Benchmark for Li4Pr3Ge4 (Immm)

Volume: calculated: r2SCAN meta-GGA 20.69 Å³/atom | experiment: 20.36 Å³/atom (200 K, diffraction)